With DFT (PBEsol), we obtain for Zr2PtNi (P21/m) a cell volume per atom of 17.5 Å3/atom.
Calculations on the Nb-Ni-Sn compound NbNi2Sn (#225) with rSCAN yield a cell volume per atom of 14.6 Å3/atom. Experiment gives it a volume of 14.58 Å³/atom (diffraction).
Calculations on sodium calcium thallium germanide (NaCaTlGe) (#216) with PET-OMat-S (machine-learned potential) yield a Hill shear modulus of 14.70 GPa, an aggregate Young's modulus Y (VRH) of 38.02 GPa, a c11 of 50.78 GPa, a c12 of 20.51 GPa, a c44 of 14.42 GPa and a ν_H of 0.293.
Calculations on In4GeBi2Te (#121) with r2SCAN meta-GGA yield a c44 of 23.84 GPa, a ν_H of 0.296, a longitudinal wave velocity of the polycrystalline aggregate of 3.180 km s⁻¹, a transverse sound velocity v_t of the polycrystalline aggregate of 1.710 km s⁻¹ and a θ_D^el of 172.8 K.
With r2SCAN meta-GGA, we obtain for NiAuAgIn2 (P3m1) (-3% uniaxial strain along [11-20], other dimensions held) a density of electronic states g(E) within roughly 0.2 eV on either side of the Fermi level of 0.443 states/eV per atom, an E(ε) − E(0) of 7.561 meV per atom and a uniaxial stress (tension positive) of -4.224 GPa.
With DFT (PBEsol), we obtain for the Ta-Mn-Zn compound Ta3Mn8Zn (#156) a cell volume per atom of 12.4 Å3/atom.
With PET-OMat-S (machine-learned potential), we obtain for hafnium titanium silicide (Hf2TiSi2) (#12) a K_0 of 141 GPa.
With PET-MAD-S 1.6+D3(BJ) (machine-learned potential), we obtain for InAlPAs (P3m1) a K_0 of 68 GPa.
With HSE06 hybrid DFT, we obtain for barium strontium cobalt oxide (Ba3SrCo2O9) (#164) a largest single-site spin moment (m_max) of 1.924 μB.
Calculations on PdFe2Te4 (C2/m) (spins up-up-down-down) with r2SCAN meta-GGA yield a magnetic moment per atom of 0.00 Bohr magnetons per atom.
Calculations on CrPt3 (I4/mmm) with DFT (PBEsol) yield a formation enthalpy of -0.21 eV/atom.
With DFT (PBEsol), we obtain for ZrTiN2 (Cm) a calculated energy gap of 0.00 eV.
Calculations on Ga3In2As2Sb3 (#160) ((0001)-plane biaxial strain: -0.8%) with r2SCAN meta-GGA yield a cell volume per atom of 28.5 Å3/atom.
Calculations on the Fe-Al compound Fe2Al3 (#164) with PBEsol+DMFT (remark: not the ground state) yield a largest paramagnetic-state d-shell local moment at long times of 0.815 μB, a maximum instantaneous local moment of a d shell of 1.853 μB and a quasi-particle mass in units of the bare band mass of 1.984.
Calculations on Cr2OTeCl2 (#59) (pressurized to 1 GPa) with DFT (PBEsol) yield a density of electronic states g(E) within roughly 0.4 eV on either side of the Fermi level of 0.476 states/eV per atom, a near-E_F spin polarization of 89.48 % and a largest single-site spin moment (m_max) of 3.824 μB.
With DFT-LDA, we obtain for C6H8N8O8 (#12) (pressurized to 1.5 GPa) a conduction-band effective mass of 1.47 mₑ.
Calculations on hafnium vanadium carbide (HfV2C2) (#71) with r2SCAN meta-GGA yield a cell volume per atom of 12.0 Å3/atom.
With DD-PBE0, we obtain for α-nitrogen (N) (pressurized to 4 GPa) a calculated smallest direct gap of 12.94 eV. In the lab, N2 (Pa-3) shows an optical gap of 8.5 eV (film, 6 K, VUV absorption).
With DFT (PBEsol), we obtain for VCsAs2O7 (#5) a cell volume per atom of 18.8 Å3/atom.
With SCAN+rVV10, we obtain for Sn2GeSiP4 (I-4) (remark: doubtful: it includes the strain energy of another functional's geometry) a formation enthalpy of 0.13 eV/atom.
Calculations on the Ta-V-Co compound TaVCo2 (#11) with DFT (PBEsol) yield a density of electronic states g(E) within roughly 0.2 eV on either side of the Fermi level of 0.735 states/eV per atom.
With DFT (PBEsol), we obtain for Au2AlInO4 (R-3m) a density of electronic states g(E) within roughly 0.2 eV on either side of the Fermi level of 0.113 states/eV per atom, a Hill shear modulus of 46.37 GPa, an aggregate Young's modulus Y (VRH) of 126.7 GPa, a c11 of 205.7 GPa, a c12 of 96.16 GPa and a c13 of 119.8 GPa.
Calculations on the Na-Mg-Y compound Na3Mg4Y (#123) with SevenNet-l3i5 (machine-learned potential) yield a cell volume per atom of 28.4 Å3/atom.
Calculations on Co2BC (#187) with SevenNet-l3i5 (machine-learned potential) (remark: without LO-TO splitting) yield a highest phonon wavenumber at q = 0 (without LO–TO splitting) of 727 1/cm.
Calculations on S (#15) (pressurized to 8 GPa) with PBEsol0 yield a calculated smallest direct gap of 3.522 eV.
Calculations on Sc6S2OSe6 (#44) ((001)-plane biaxial strain: -3.6%) with PET-MAD-S 1.6 (machine-learned potential) yield an E(ε) − E(0) of 5.608 meV per atom and an average in-plane stress (tensile positive) of -0.827 GPa.
Calculations on the Sr-Zn-Al compound Sr2Zn3Al5 (#115) ((110)-plane biaxial strain: -1.5%) with DFT (PBEsol) (remark: doubtful) yield a density of electronic states g(E) within roughly 0.2 eV on either side of the Fermi level of 0.340 states/eV per atom.
Calculations on magnesium yttrium nitride (Mg2Y6N) (#225) (under biaxial strain of -2.4% in the (001) plane, other dimensions fixed) with PBEsol+D3(BJ) yield a calculated energy gap of 0.00 eV.
Calculations on Ba2NaO6Cl (#225) with PBE0@PBE yield a calculated energy gap of 3.66 eV.
Calculations on Pt6Cu8SnPb (P-1) (-1.5% biaxial strain in the (001) plane, other dimensions held) with HSE06 hybrid DFT yield a density of electronic states g(E) within roughly 0.4 eV on either side of the Fermi level of 0.230 states/eV per atom.
Calculations on tungsten germanide (W7Ge) (#139) with PET-OMat-S (machine-learned potential) (remark: without LO-TO splitting) yield a highest phonon wavenumber at q = 0 (without LO–TO splitting) of 198 1/cm.
With PET-OMat-S+D3(BJ) (machine-learned potential), we obtain for Mg4Te2I3Br (#8) a lowest zone-center optical phonon frequency (negative if imaginary) of 49.17 1/cm.